Computed values

We ran optB86b-vdW on BaBi4Te4Se3 (P-3m1) and found that its density ρ is 7.16 g cm⁻³ and its energy relative to the most stable decomposition products is 17 meV per atom.
When Y₂Ir₅B₂ (R-3m, no. 166) is calculated with GGA-PBE, the bulk modulus is 216 GPa.
We ran GGA-PBE on zhangpeishanite (BaClF) and found that its average volume per atom is 24 A^3/atom. In the lab, BaClF (P4/nmm) shows a volume of 23.25 Å³/atom (diffraction).
When Na₂MgSnSe₄ (P2/c, no. 13) is calculated with r2SCAN+rVV10, the net spin moment is 0.0 μ_B/atom.
We ran r2SCAN+U on RbMnPO₄ (Pna2₁, no. 33) and found that its formation enthalpy is -2.5 eV/atom.
We ran HSE on Tl₄BaSBr₄ (I4/mmm, no. 139) and found that its calculated min. direct gap is 2.82 eV.
We ran GGA-PBEsol on Fe₂V₄O₁₃ (P-1, no. 2) and found that its density ρ is 2.44 g cm⁻³. Experimentally, Fe2V4O13 (phase not stated) has a density of 3.12 g/cm³ (crystalline phase).
We ran PBEsol+DMFT at 600 K with U = 5.8 eV, paramagnetic on scacchite (MnCl₂) (u: 5.8, double counting: following, kelvin: 600) and found that its band gap of the paramagnetic state from DMFT is 5.3 eV, its largest screened local moment along one axis from paramagnetic DMFT is 4.9 μB and its maximum DMFT instantaneous local moment √⟨m_z²⟩ is 4.87 μB.